Simulation summary

| Formula | Space group | System | observed | Theory | Remark | Result |
|---|---|---|---|---|---|---|
| orthorhombic Ru<sub>2</sub>VO<sub>6</sub> | Cmmm, orthorhombic | - | - | hybrid DFT (HSE06) | doubtful: it includes the strain energy of another functional's geometry | E − E(P42/mnm ordering) -14.78 meV/atom |
| tetragonal Ag<sub>7</sub>Cu | P4/mmm, tetragonal | - | - | GFN1-xTB (tight binding) | without LO-TO splitting | ω<sub>max</sub>(Γ) 167 cm^-1 |
| monoclinic C<sub>6</sub>H<sub>9</sub>N<sub>3</sub>S<sub>2</sub> | P2<sub>1</sub>, monoclinic | 0.5 GPa | - | DD-RSH-CAM | - | calculated direct band gap 4.080 eV |
| rhombohedral Sr<sub>3</sub>SiN<sub>3</sub> | R-3, rhombohedral | - | - | DFT-PBEsol | - | formation energy per atom -1.0 eV per atom |
| triclinic TaV<sub>3</sub>Pd<sub>4</sub> | P-1, triclinic | - | - | DFT-PBEsol | - | DOS within ~0.4 eV of E<sub>F</sub> 0.901 states/eV per atom; E − E(I4mm ordering) -6.890 meV/atom |
| monoclinic Ba<sub>2</sub>Bi<sub>2</sub>O<sub>7</sub> | C2/m, monoclinic | -2.4% biaxial strain parallel to (010) | - | DFT (LDA) | - | calculated bandgap 0.9 eV |
| monoclinic Ag<sub>2</sub>CdSnSe<sub>2</sub>Te<sub>2</sub> | C2, monoclinic | - | - | optPBE-vdW | doubtful: the gap is so narrow that the bands may be crossed or inverted | calculated bandgap 0.0 eV |
| tetragonal TiRu<sub>2</sub>Ni | P4/mmm, tetragonal | - | - | WC | - | DOS within ~0.2 eV of E<sub>F</sub> 0.995 states/eV per atom; average Fermi velocity 3.904 10⁵ m/s |
| monoclinic Ba<sub>2</sub>SnO<sub>2</sub>Te<sub>2</sub> | P2<sub>1</sub>/m, monoclinic | - | - | LAK | - | formation energy per atom -1.9 eV per atom |
| orthorhombic Ti<sub>2</sub>NbCo<sub>4</sub>Ge<sub>4</sub> | Immm, orthorhombic | +1.5% biaxial strain parallel to (010) | - | DFT (LDA) | - | DOS within ~0.4 eV of E<sub>F</sub> 0.807 states/eV per atom |
| Mn<sub>2</sub>AlB<sub>2</sub> MAB phase | Cmmm, orthorhombic | -2% uniaxial deformation along [001] | - | DFT (r2SCAN) | - | magnetic moment 0.2 Bohr magnetons per atom |
| hexagonal MoCo<sub>7</sub> | P-6m2, hexagonal | - | - | DFT (LDA) | - | m<sub>L</sub> (most magnetic element) 0.038 μB; isotropic Poisson ratio (VRH) 0.290; speed of sound (longitudinal, polycrystalline) 6.798 km s⁻¹; polycrystalline transverse sound velocity 3.698 km s⁻¹; Debye temperature from elastic constants 562.7 K |
| rhombohedral TlSbTe<sub>2</sub> | R-3m, rhombohedral | 1.5 GPa | - | SCAN0 | - | calculated direct band gap 0.742 eV |
| triclinic Mg<sub>2</sub>As<sub>2</sub>O<sub>7</sub> | P-1, triclinic | - | Mg2As2O7 (C2/m): volume = 11.77 Å³/atom (diffraction) | DFT-PBEsol | - | cell volume per atom 12 Å^3/atom |
| orthorhombic ScY<sub>2</sub>GaN<sub>4</sub> | Cmmm, orthorhombic | - | - | B1WC | - | calculated direct band gap 1.628 eV |
| rhombohedral KRuO<sub>3</sub> | R-3, rhombohedral | - | - | MACE-MPA-0 (machine-learned potential) | - | C<sub>44</sub> 17.22 GPa; isotropic Poisson ratio (VRH) 0.332; speed of sound (longitudinal, polycrystalline) 4.710 km s⁻¹; polycrystalline transverse sound velocity 2.361 km s⁻¹; Debye temperature from elastic constants 316.6 K |
| tetragonal PrMnTiSn<sub>2</sub> | I-4m2, tetragonal | - | - | DFT-PBEsol | doubtful | magnetic moment 0.8 Bohr magnetons per atom |
| KNa2YCl6 | R3 | +1.5% biaxial strain in the (0001) plane | - | DFT-PBEsol | - | cell volume per atom 28 Å^3/atom |
| hexagonal Ti<sub>2</sub>Sn | P6<sub>3</sub>/mmc, hexagonal | -1.5% uniaxial deformation along [11-20] | - | r2SCAN+rVV10 | - | DOS within ~0.2 eV of E<sub>F</sub> 0.468 states/eV per atom; energy difference ΔE with respect to the unstrained lattice 2.322 meV/atom; σ<sub>uniaxial</sub> (tensile > 0) -2.748 GPa |
| monoclinic Mg<sub>2</sub>IrO<sub>4</sub> | P2/m, monoclinic | - | - | DFT (r2SCAN) | - | K<sub>0</sub> 145 GPa |
| monoclinic MgV<sub>2</sub>P<sub>2</sub>O<sub>10</sub> | C2/m, monoclinic | +1% uniaxial deformation along [010] | - | DFT (r2SCAN) | - | magnetic moment 0.1 Bohr magnetons per atom |
| CoPtNi2Al4 | P4mm | - | - | MS0 | - | magnetic moment 0.1 Bohr magnetons per atom |
| SrSnSe2 | Pmc21 | - | - | MACE-MPA-0 (machine-learned potential) | - | cell volume per atom 30 Å^3/atom |
| monoclinic H<sub>2</sub>V<sub>2</sub>O<sub>5</sub> | C2/m, monoclinic | +2.4% biaxial strain parallel to (001) | - | DFT (r2SCAN) | - | maximum local spin moment 1.061 μB; energy difference ΔE with respect to the unstrained lattice 4.990 meV/atom; average in-plane stress (tensile positive) 4.147 GPa |
| Bi2Sn3Sb6 | R3m | - | - | MACE-MPA-0 (machine-learned potential) | - | formation energy per atom 0.0 eV per atom |
| SrCoSn2Ge | I4mm | - | - | DFT (r2SCAN) | - | DOS within ~0.2 eV of E<sub>F</sub> 0.460 states/eV per atom; arithmetic mean of the Voigt and Reuss shear moduli 32.33 GPa; Young's modulus (Voigt–Reuss–Hill average) 84.20 GPa; C<sub>11</sub> 111.5 GPa; C<sub>12</sub> 47.80 GPa; C<sub>13</sub> 49.99 GPa |
| monoclinic InGaB<sub>2</sub>P<sub>4</sub> | C2, monoclinic | Amm2 configuration | - | PET-OMat-S (machine-learned potential) | - | cell volume per atom 17 Å^3/atom |
| rhombohedral BiAlO<sub>3</sub> | R3c, rhombohedral | -1% biaxial strain parallel to (11-20) | - | hybrid DFT (HSE06) | - | calculated bandgap 4.1 eV |
| MgTiF6 | R-3 | - | - | DFT (r2SCAN) | - | formation energy per atom -3.8 eV per atom |
| hexagonal AuSi | P6<sub>3</sub>/mmc, hexagonal | - | - | DFT (r2SCAN) | - | DOS within ~0.2 eV of E<sub>F</sub> 0.365 states/eV per atom; average Fermi velocity 8.957 10⁵ m/s; arithmetic mean of the Voigt and Reuss shear moduli 20.25 GPa; Young's modulus (Voigt–Reuss–Hill average) 57.45 GPa; C<sub>11</sub> 149.7 GPa; C<sub>12</sub> 108.6 GPa |
| trigonal Cr<sub>4</sub>Zn<sub>2</sub>CAs | P-3m1, trigonal | - | - | DFT-PBEsol | - | magnetic moment 0.1 Bohr magnetons per atom |
| β-V<sub>2</sub>O<sub>5</sub> | P2<sub>1</sub>/m, monoclinic | +2% equibiaxial strain in (001), other strain components zero | - | rev-vdW-DF2 | doubtful | average electron effective mass 1.14 m_0 |